Simulation summary

gadolinium zirconate pyrochlore / r2SCAN / B_0: 177 GPa; vs measured: bulk modulus = 174 GPa (ultrasonic pulse-echo)
CuO2Pd (Pmmm) / r2SCAN / B_0: 174 GPa